First-principles data

According to PBEsol, the Pb2SeTe(110) surface (P4mm) (9.5 Å thick) has a surface energy of 0.25 J/m².
When CdTe (P63mc) is measured, the band gap is 1.47 eV (film, UV-Vis absorption). According to HSE06@PBE, the wurtzite CdTe(10-10) surface (P6_3mc) (3.9 Å thick) has a computed smallest direct gap of 2.544 eV.